{"compound": "cubic Ba2TiFeO6", "space_group": "Fm-3m", "method": "LDA", "net moment [μB per atom]": 0.4}
{"compound": "Fr2Mn2BrCl5", "space_group": "Amm2", "system": "+2.4% uniaxial strain along [100]", "method": "AM05+U", "remark": "not the ground state", "net moment [μB per atom]": 1.0}
{"compound": "rhombohedral NiF3", "space_group": "R-3c", "method": "r²SCAN+SOC", "net moment [μB per atom]": 0.3}
{"compound": "V4I5Br3", "space_group": "Cm", "method": "DD-r²SCANH", "remark": "not the ground state", "net moment [μB per atom]": 1.0}
{"compound": "orthorhombic CoAu2CuSn2", "space_group": "Immm", "system": "ε_[100] = -1.5%, uniaxial", "method": "AM05", "remark": "not the ground state", "net moment [μB per atom]": 0.1}
{"compound": "spinel MgV2O4", "space_group": "Fd-3m", "system": "+1.6% uniaxial strain along [001]", "method": "HSE06", "remark": "not the ground state", "net moment [μB per atom]": 0.6}
{"compound": "trigonal ZrMn2O6", "space_group": "P-31m", "system": "10 GPa", "method": "PBEsol", "remark": "not the ground state", "net moment [μB per atom]": 0.7}
{"compound": "tetragonal NiPt2Rh", "space_group": "P4/mmm", "method": "optPBE-vdW", "net moment [μB per atom]": 0.3}
{"compound": "trigonal Hf2VSe4Te2", "space_group": "P3m1", "system": "at the lattice parameters of Hf2SnSe4Te2", "method": "rVV10+SOC", "net moment [μB per atom]": 0.1}
{"compound": "tetragonal GdSnS", "space_group": "P4/nmm", "method": "MS-PBEl", "net moment [μB per atom]": 2.4}
{"compound": "tetragonal MgMnCo2", "space_group": "P4/mmm", "system": "(001) in-plane biaxial strain of -0.75%", "method": "r²SCAN+SOC", "net moment [μB per atom]": 1.0}
{"compound": "orthorhombic CrRh5", "space_group": "Cmmm", "method": "r2SCAN", "net moment [μB per atom]": 0.1}
{"compound": "tetragonal lanthanum chromate(V)", "space_group": "I41/a", "method": "PBEsol", "net moment [μB per atom]": 0.2}
{"compound": "cubic perovskite BaFeO3", "system": "(111) in-plane biaxial strain of +2.4%", "method": "LAK", "net moment [μB per atom]": 0.8, "experimental value": "unstrained BaFeO3 (cubic perovskite, Pm-3m): saturation moment per atom = 0.7 μB (powder, in a saturating field, magnetisation)"}
{"compound": "tetragonal CeCuOS", "space_group": "P4/nmm", "method": "PBEsol", "net moment [μB per atom]": 0.2}
{"compound": "Ba2HoSbO6", "space_group": "Fm-3m", "system": "-1.5% biaxial strain in the (001) plane", "method": "PBE0-1/3", "remark": "not the ground state", "net moment [μB per atom]": 0.4}